AgSb2PSe2 [I-4m2], on the lattice of AgIn2PSe2 by vdW-DF-cx => density of states N(E) averaged over approximately E_F ± 0.2 eV 0.409 states/eV per atom
Sn5Pb3Si2 [Imm2], -4.5% biaxial strain in the (010) plane by MVS => density of states N(E) averaged over approximately E_F ± 0.2 eV 0.146 states/eV per atom
Co3AlCu2 [Amm2] by EAM (force field) (remark: without LO-TO splitting) => top zone-centre optical mode 316 cm⁻¹
Rb2PbCd2Se4 [C2/m] by r²SCAN => absorption edge at α = 10 μm⁻¹ 2.828 eV, spectral reflectance at 589 nm 23.04 %, n at 589 nm 2.846, extinction coefficient at 589 nm 0.008, n at 193 nm 1.701, extinction coefficient at 193 nm 1.591
stannic oxide [Fd-3m], -3.6% uniaxial strain along [110], other dimensions held by DD-r2SCANH => calculated lowest direct bandgap 5.236 eV; vs experiment: unstrained SnO2 (P42/mnm): band gap = 3.6 eV (bulk)
L12 Pd3Pb by BLYP => volume per atom 19.0 A^3/atom; vs experiment: volume = 16.16 Å³/atom (diffraction)
cotunnite-type cadmium(II) fluoride, +2% biaxial strain in the (010) plane by BLYP => average electron effective mass 0.34 mₑ; vs experiment: unstrained CdF2 (Fm-3m): electron mass = 0.4 m_e
YCuSTe [R-3m] by TASK => calculated energy band gap 1.82 eV
GdZnSi [P-6m2] by r²SCAN => total magnetic moment per atom 2.46 μB/atom
indium monosulfide [I4/mmm], at 1.5 GPa by HSE06 => volume per atom 21.7 A^3/atom; vs experiment: InS (Pnnm) at ambient pressure: volume = 23.29 Å³/atom (diffraction)
Sn5Cd2Se3Te4 [Imm2], on the lattice of Sn5Zn2Se3Te4 by vdW-DF2 => density of states N(E) averaged over approximately E_F ± 0.4 eV 0.186 states/eV per atom
L10 VRh, +1% uniaxial strain along [100] by optB88-vdW => density of states N(E) averaged over approximately E_F ± 0.2 eV 1.147 states/eV per atom, average electron speed at the Fermi level 4.242 10⁵ m/s, strain energy 1.244 meV atom⁻¹, uniaxial stress (tension positive) 2.883 GPa
HfSnSe4 [P-3m1], +2% biaxial strain in the (0001) plane by PET-OMAD-S+D3(BJ) (machine-learned potential) => strain energy 7.335 meV atom⁻¹, mean in-plane stress σ_∥ (positive = tensile) 2.384 GPa
CrB-type YSi [Cmcm] by HSE06 => calculated energy band gap 0.00 eV; vs experiment: band gap = 0 eV (metallic, no gap)
Pt8Cd [I4/mmm] by revTPSS => calculated energy band gap 0.00 eV
Sr3Zn [P4/mmm], +3% biaxial strain in the (001) plane, other dimensions held by r²SCAN => average nearest-neighbor distance 3.621 Å, minimum first-shell distance around Zn 3.454 Å, maximum distance from Zn to its first-shell neighbors 3.454 Å
ordered Cd0.8Mg0.2Se [I-4] by MACE-MPA-0 (machine-learned potential) => shear modulus (VRH average) 13.49 GPa, VRH-averaged elastic modulus E 36.34 GPa, second-order elastic constant C11 54.10 GPa, second-order elastic constant C12 30.12 GPa, second-order elastic constant C13 34.72 GPa, second-order elastic constant C33 49.69 GPa
cubic LaAlO3 [Pm-3m], -2% biaxial strain in the (001) plane by SevenNet-0 (machine-learned potential) => volume per atom 10.8 A^3/atom; vs experiment: unstrained LaAlO3 (Pm-3m): volume = 11.11 Å³/atom (diffraction)
Co3Ga [Fm-3m] by GGA-PBEsol => total magnetic moment per atom 1.04 μB/atom
Sn3Pb5O8 [Cm] by r²SCAN => volume per atom 19.5 A^3/atom
Sn3SiO [Cmcm] by r²SCAN => density of states N(E) averaged over approximately E_F ± 0.2 eV 0.327 states/eV per atom
ScSn2TaO6 [Fm-3m] by r²SCAN => average electron effective mass 0.27 mₑ
Sc3CuO [Cmcm], +1% uniaxial strain along [100] by PET-OMat-S (machine-learned potential) => strain energy 0.584 meV atom⁻¹, uniaxial stress (tension positive) 1.103 GPa
RbTe3 [C2/m] by GGA-PBEsol => mean distance d_avg of the 9 nearest atoms from the Rb site 3.833 Å